How well do first-principles methods describe Y2Ge2O7 (P43212)?

Lattice constant c. Calculations give 12.4 Å with DFT-HSE06 and 12.41 Å with DFT-r2SCAN. In the lab it is 12.376 Å (295 K, diffraction), 12.374 Å (powder X-ray diffraction), 12.37 Å (Er2Ge2O7 type, X-ray powder diffraction) and 12.376 Å (diffraction).

Lattice constant a. Calculations give 6.814 Å with DFT-r2SCAN and 6.81 Å with DFT-HSE06. Measurements give 6.803 Å (powder X-ray diffraction), 6.802 Å (295 K, diffraction) and 6.804 Å (diffraction).

Volume. Calculations give 13.48 Å³/atom with MACE-MPA-0 (machine-learned potential), 12.77 Å³/atom with HSEsol, 12.89 Å³/atom with r²SCAN0, 13.1 Å³/atom with DFT-r2SCAN, 13.07 Å³/atom with DFT-HSE06, 13 Å³/atom with DFT-PBEsol, 12.99 Å³/atom with r²SCAN+rVV10, 13.28 Å³/atom with SevenNet-0+D3(BJ) (machine-learned potential) and 13.02 Å³/atom with r²SCAN+D3(BJ)-ATM. In the lab it is 13.02 Å³/atom (diffraction) and 13.01 Å³/atom (295 K, diffraction).